Calculated properties

Ga3AlO6 (space group R32), R32 order with 50% unlike pairs by revPBE (remark: doubtful: it includes the strain energy of another functional's geometry) -> relative energy E_rel (reference: R3 ordering) 6.240 meV/atom
ordered Sn₁.₅Ge₀.₅SiN₄ (space group Pm), biaxially strained by -1% in the (001) plane by PBE -> maximum distance from Si to its first-shell neighbors 1.830 Å, out-of-plane strain normal to (001) 0.754 %
Mo₂Si₄Ta₃Zr₃ (space group Amm2), sheared by +3.6% between the [100] and [001] axes by revPBE -> average DOS within approximately ±0.4 eV of the Fermi level 0.653 states/eV per atom
Al₂Bi₃O₉Ti (space group P4/mmm), external pressure of 12 GPa by MACE-MPA-0 (machine-learned potential) -> cell volume per atom 11 Å^3/atom
MoP₃TaW (space group R3) by PBE -> unit-cell edge length a 5.667 Å, cell parameter along the c axis 9.725 Å, volumetric mass density 10.20 g/cc, mean nearest-neighbour distance 2.481 Å
ε-FeSi (space group P2₁3), biaxially strained by +1% in the (111) plane by PBE -> E_strained − E_unstrained 3.084 meV/atom, average of the two in-plane principal stresses (tension taken as positive) 4.505 GPa
Al₄C₂Ge (space group R3m), external pressure of 12 GPa by LDA -> computed band gap E_g 0.0 eV
SbTeTh (space group P4/nmm), +2% equibiaxial strain in (100), other strain components zero by PBEsol (remark: doubtful) -> average DOS within approximately ±0.2 eV of the Fermi level 0.505 states/eV per atom
InLiO₂ (space group P4/mmm), initial space group P4mm by PBEsol -> formation enthalpy -1.4 eV/atom
nitratine (NNaO₃), external pressure of 8 GPa by PBEsol+D3(BJ) (remark: doubtful) -> direction-averaged hole mass m_h (harmonic mean) 6.589 mₑ
NiSi (space group Pmmn) by MACE-MPA-0 (machine-learned potential) (remark: doubtful) -> cell volume per atom 12 Å^3/atom [measured: NiSi (Pnma): volume = 12.15 Å³/atom (diffraction)]
BaSrTi2O6 (space group Fm-3m) by PBEsol -> cell volume per atom 12 Å^3/atom
ordered In₀.₇₅Ga₀.₂₅Se₀.₇₅S₀.₂₅, 2D sheet, -1.5% equibiaxial in-plane strain by LDA (remark: doubtful) -> direction-averaged hole mass m_h (harmonic mean) 0.304 mₑ
EuO₆SrTi₂ (space group I-42m) by MACE-MPA-0 (machine-learned potential) -> cell volume per atom 12 Å^3/atom
fcc Fe (space group Fm-3m) by PBEsol (remark: not the ground state; doubtful) -> cell volume per atom 10 Å^3/atom [measured: volume = 11.89 Å³/atom (diffraction)]
ordered In₀.₅Ga₀.₅Se₀.₅Te₀.₅ (space group R3m), biaxially strained by -2% in the (0001) plane by PBE+D3(BJ) -> lowest optical phonon frequency at Γ (imaginary shown as negative) 42.44 cm-1
Zn2In2O5 (space group P63/mmc), +3% biaxial strain in the (0001) plane by PBE0@PBE -> computed lowest direct bandgap 3.160 eV
ordered AlSe₀.₅S₀.₅ (space group P-6m2), external pressure of 2 GPa by PBE+D3(BJ) -> lowest optical phonon frequency at Γ (imaginary shown as negative) 35.18 cm-1, average high-frequency dielectric constant 6.904
Pb₂Ru₂Th (space group I4/mmm) by PET-OMat-S (machine-learned potential) (remark: without LO-TO splitting) -> maximum zone-center phonon frequency (no LO-TO splitting) 218 cm-1
ordered Mg₀.₂Zn₀.₈O (space group I-4m2), external pressure of 5 GPa by PBEsol -> computed lowest direct bandgap 1.052 eV [measured: Mg0.2Zn0.8O (alloy, Fm-3m): smallest direct gap = 4.73 eV (film, abstract says band gap)]
Si₅Sn (space group P3m1), +2.4% equibiaxial strain in (0001), other strain components zero by PBEsol (remark: without LO-TO splitting) -> maximum zone-center phonon frequency (no LO-TO splitting) 470 cm-1
Se₂V, 2D sheet by LDA -> average DOS within approximately ±0.2 eV of the Fermi level 0.815 states/eV per atom
V2O (space group C222) by r²SCAN -> average DOS within approximately ±0.2 eV of the Fermi level 0.792 states/eV per atom, average band velocity magnitude at E_F 1.968 10⁵ m/s
PbSi3C2Ge2 (space group Cmm2), -2% uniaxial strain along [001] by r²SCAN -> average DOS within approximately ±0.2 eV of the Fermi level 0.254 states/eV per atom, E_strained − E_unstrained 2.583 meV/atom, uniaxial stress (+ tensile, − compressive) -2.518 GPa
Cd₂ISb (space group P-6m2), external pressure of 0.5 GPa by PBE -> cell volume per atom 31 Å^3/atom
Na4H3F (space group Pm-3m), -1% uniaxial strain along [110] by PBEsol (remark: doubtful) -> direction-averaged hole mass m_h (harmonic mean) 1.402 mₑ
MoCoNiSi6 (space group I4mm) by PBE -> average DOS within approximately ±0.2 eV of the Fermi level 0.337 states/eV per atom
Al₁₀Cu₄Ru (space group R-3m), biaxially strained by +0.8% in the (0001) plane by PBEsol -> out-of-plane strain normal to (0001) -0.621 %
Ag₂In₂Sn (space group Cm), biaxially strained by -1% in the (100) plane by PBEsol -> unit-cell edge length a 9.682 Å, b 4.247 Å, cell parameter along the c axis 6.692 Å, volumetric mass density 8.718 g/cc, mean nearest-neighbour distance 2.925 Å, shortest In–neighbor distance in the first coordination shell 2.887 Å
cubic Br₃PbRb, external pressure of 2 GPa by GW (G₀W₀@LDA) -> computed lowest direct bandgap 2.351 eV
O₆RuSr₂Ti (space group I4/m), uniaxial strain ε = +1.5% along [001] by PBEsol -> average DOS within approximately ±0.2 eV of the Fermi level 0.278 states/eV per atom, spin polarisation of the electronic states near the Fermi level -56.18 %, maximum site-projected spin moment 1.336 Bohr magnetons, E_strained − E_unstrained 1.861 meV/atom, uniaxial stress (+ tensile, − compressive) 3.664 GPa
ordered Ge₀.₂₅Si₀.₇₅ (space group R-3m) by r²SCAN -> cell volume per atom 22 Å^3/atom